Cu2Mn2GeSb (No. 25), +2% biaxial strain in (100), no Poisson relaxation by GGA-PBEsol → average distance from each atom to its closest neighbor 2.553 angstrom, shortest Cu nearest-neighbour distance 2.534 angstrom, longest Cu–X distance (X = first-shell neighbor) 2.826 angstrom
Li2RhPtGa4 intermetallic (No. 166), -1% (0001) biaxial strain by GGA-PBE → atomic volume 14.3 Å³ per atom
AgCuSn intermetallic (No. 139), uniaxial [110] strain of -2.4% by PET-OMAD-S (machine-learned potential) → strain energy per atom 2.852 meV/atom, uniaxial tensile stress (negative in compression) -2.277 GPa
Tl2Ba2CuO6 (thallium barium copper oxide) (No. 139), +3% (100) biaxial strain by GGA-PBE → computed Eg 0.00 eV
ordered GeS0.25Se0.5Te0.25 (No. 6), uniaxial [100] strain of -0.75% by r2SCAN+rVV10 → lattice parameter along the a axis 4.535 angstrom, b-axis lattice constant 3.858 angstrom, unit cell dimension c 11.07 angstrom, crystal density 5.213 g cm⁻³, average distance from each atom to its closest neighbor 2.525 angstrom, shortest Se nearest-neighbour distance 2.550 angstrom
TiRh3 (Pm-3m) by r2SCAN meta-GGA → atomic volume 14.0 Å³ per atom; vs measured: volume = 13.96 Å³/atom (diffraction)
RuMnO4 (ruthenium manganese oxide) (No. 47) by GGA-PBEsol → formation energy -1.44 eV per atom
Zr2CN (No. 12), +3.6% biaxial strain in (001), no Poisson relaxation by GGA-PBE → N(E) within ~0.2 eV of EF 0.282 states/eV per atom, strain energy per atom 53.07 meV/atom, mean in-plane stress (negative in compression) 17.31 GPa
B32 AlLi by PBE+D3(BJ) → N(E) within ~0.2 eV of EF 0.164 states/eV per atom, average Fermi velocity 5.532 10⁵ m/s
gamma-Ge3N4 (No. 227) by SevenNet-l3i5 (machine-learned potential) → formation energy 0.02 eV per atom; vs measured: Ge3N4 (phase not stated): formation enthalpy = -65.3 kJ/mol (298 K)
CdSc2S4 (cadmium scandium sulfide) (No. 82) by SCAN → atomic volume 26.5 Å³ per atom
TaVS5 (Pm) by PET-OMAD-S (machine-learned potential) → lowest optical phonon frequency at Γ (imaginary shown as negative) -37.34 cm-1
ZrSnTe4 (zirconium tin telluride), freestanding sheet by r2SCAN meta-GGA → lowest optical phonon frequency at Γ (imaginary shown as negative) 14.30 cm-1
ordered MoTe1.5S0.5, freestanding sheet, in-plane strain: +1.2%, biaxial by r2SCAN meta-GGA (remark: doubtful) → CBM depth below vacuum 3.90 eV
Ni5Co4Pd intermetallic (No. 83) by GGA-PBEsol → atomic volume 11.0 Å³ per atom
ordered Mg0.5Zn0.5O (No. 31), uniaxial [001] strain of -0.8% by r2SCAN+rVV10 → atomic volume 11.7 Å³ per atom
tetragonal GeS2 (No. 122), -1% (110) biaxial strain by r2SCAN meta-GGA → computed direct band gap 3.131 eV
ordered PbZr0.5Ti0.5O3 (No. 123) by r2SCAN meta-GGA (remark: without LO-TO splitting) → highest-frequency Γ mode without LO–TO splitting 744 cm-1
InS (indium sulfide), freestanding sheet, +4.5% uniaxial strain along the shortest lattice vector, other dimensions fixed by PET-OMAD-S (machine-learned potential) (remark: without LO-TO splitting) → highest-frequency Γ mode without LO–TO splitting 275 cm-1
CoNi4Si10 (cobalt nickel silicide) (No. 166), uniaxial [0001] strain of -3% by GFN1-xTB (tight binding) → strain energy per atom 3.900 meV/atom, uniaxial tensile stress (negative in compression) -3.126 GPa
ordered Sn0.5GeSi1.5N4 (No. 6), +1.2% (001) biaxial strain by GGA-PBEsol → longest Si–X distance (X = first-shell neighbor) 1.821 angstrom, strain perpendicular to the (001) plane -1.172 %
ordered Sb2Se1.5Te1.5, freestanding sheet, in-plane strain: +1.5%, biaxial by GGA-PBEsol → CBM depth below vacuum 5.10 eV
rhombohedral perovskite AlBiO3, -2% (0001) biaxial strain by GGA-PBE → computed Eg 2.82 eV
ordered SnMoS3.5Se0.5 (No. 156), uniaxial [11-20] strain of +1% by PBE+D3(BJ) → atomic volume 19.9 Å³ per atom